Calculated properties

| Crystal | Symmetry | System | Functional | Remark | Result | measured |
|---|---|---|---|---|---|---|
| PtPd4Ni4 | I4/mmm | neutral Ni vacancy, 27-atom cell | DFT (r2SCAN) | - | mean outward relaxation of the nearest neighbours around the defect -0.018 angstrom; maximum host-atom displacement 0.035 angstrom | - |
| Ni5Cu4 | I4/mmm | (001)-oriented surface, 7.0 Å thin film | DFT (r2SCAN) | - | DOS within ~0.2 eV of EF 0.824 states/eV per atom; spin polarisation near the Fermi level -65.40 %; highest spin magnetic moment among all atomic sites 0.781 μ_B | - |
| PdNb2S3Se3 | Cm | ultrathin sheet, 2 ML | rev-vdW-DF2 | - | DOS within ~0.2 eV of EF 0.192 states/eV per atom | - |
| PtAl4Ge | P4/mmm | - | DFT-PBEsol | without LO-TO splitting | highest Γ-point phonon frequency 360 1/cm | - |
| W2RuCuAl4 | Pmm2 | - | DFT (r2SCAN) | - | cell length a 2.937 angstrom; unit cell dimension b 4.345 angstrom; lattice parameter c 8.920 angstrom | - |
| Mg4Au2Zn | R-3m | Al atom occupying a Zn lattice site, 1-in-7 replacement | DFT (LDA) | doubtful: it includes the strain energy of another functional's geometry | substitutional energy 0.14 eV | - |
| Zr3Ti2N5 | I4/mmm | (110) surface, 8.9 Å film | DFT-PBEsol | - | work function Φ 2.32 eV | - |
| Cu2GaAlTe4 | I-4 | Hg substituting for Ga, 1 in 4 | vdW-DF | - | calculated largest energy gap near the Fermi level 0.688 eV; calculated energy gap between occupied and unoccupied states 0.000 eV | Cu2GaAlTe4 (alloy, I-42d): band gap = 1.45 eV (nanostructure) |
| InGaNAs | R3m | (11-20)-oriented surface, 5.6 Å thin film | DFT (r2SCAN) | - | surface energy σ 0.49 J m⁻² | - |
| IrPt4Pd3 | I4/mmm | (100) surface, 7.8 Å film | DFT-PBEsol | - | DOS within ~0.2 eV of EF 1.694 states/eV per atom | - |
| Co3Ni3In2 | Amm2 | neutral In vacancy (site 1 of 2), 32-site supercell, all Δμ = 0 relative to the elemental phases | DFT-PBEsol | - | defect formation enthalpy ΔHf 2.60 eV | - |
| Y3Ru2Al9 | Immm | neutral Al-on-Y antisite (17-fold site), calculated in a cell of 28 atoms | BLYP | doubtful: the average over energy may be far from the value at the Fermi level itself, and can even change the other way | DOS within ~0.4 eV of EF 0.405 states/eV per atom | - |
| Y2SnTe4 | C2/m | (001) surface, 20.3 Å film | HSE12s+SOC | - | E_vac − E_VBM 5.34 eV | - |
| La2Ni3Si2 | C2/m | (100)-oriented surface, 9.5 Å thin film | DFT (LDA) | doubtful: it includes the strain energy of another functional's geometry | surface energy σ 1.41 J m⁻² | - |
| Au2Cu3InSn6 | P-3m1 | (10-10)-oriented surface, 3.7 Å thin film | DFT (r2SCAN) | - | avg. NN distance rNN 2.648 angstrom; height difference between the highest and lowest nuclei in the film 2.277 angstrom; min. internuclear distance 2.621 angstrom | - |
| LiC2HO2 | P-1 | - | MS2 | - | calculated band gap Eg 3.57 eV | - |
| Pb5S4Se | I4/m | - | PET-MAD-S 1.6 (machine-learned potential) | - | lowest Γ-point phonon frequency excluding acoustic modes (imaginary reported as negative) 32.58 1/cm | - |
| RbTlAu2I4 | I222 | (010)-oriented surface, 4.3 Å thin film | DFT-PBEsol | - | electron affinity 2.90 eV | - |
| CdCN2 | I-42d | - | hybrid DFT (HSE06) | - | calculated direct gap Eg,dir 4.206 eV | - |
| niobium diboride | P-3m1 | Bi atom occupying a Nb lattice site, 1-in-18 replacement | PET-OMat-S (machine-learned potential) | - | substitutional energy 8.08 eV | - |
| Zr2Sn3S7Se3 | Cm | sheet, 1 layer | HSE06+D3 | - | electron affinity 5.11 eV | - |
| AgZnAlSe3 | P1 | - | hybrid DFT (HSE06) | - | bulk modulus B0 58 GPa | - |
| Sc4RhPdGa2 | R-3m | neutral Rh vacancy, 32-site supercell, all Δμ = 0 relative to the elemental phases | DFT (r2SCAN) | doubtful: the cell's symmetry or starting geometry may have kept it from a lower structure | defect formation enthalpy ΔHf 2.18 eV | - |
| Eu2RuH6 | Fm-3m | (110)-oriented surface, 5.2 Å thin film | hybrid DFT (HSE06) | - | calculated band gap Eg 1.75 eV | - |